FeV(BO3)2 (R32) was studied in r²SCAN+U, where its volumetric mass density equals 4.14 g/cc and its E_hull (compound itself excluded from the hull) equals 0 meV/atom.
Within r2SCAN, Na3Os2Sb5 (P-1) is found to have a calculated electronic band gap of 0.00 eV.
Within r2SCAN, a (101) slab of MgSc2ON2 (P21/m) is found to have a surface formation energy of 1.15 J/m2.
Within r2SCAN, LuGa3 (I4/mmm) is found to have a mean atomic volume of 18.5 A^3/atom. In the lab, LuGa3 (Pm-3m) shows a volume of 18.11 Å³/atom (diffraction).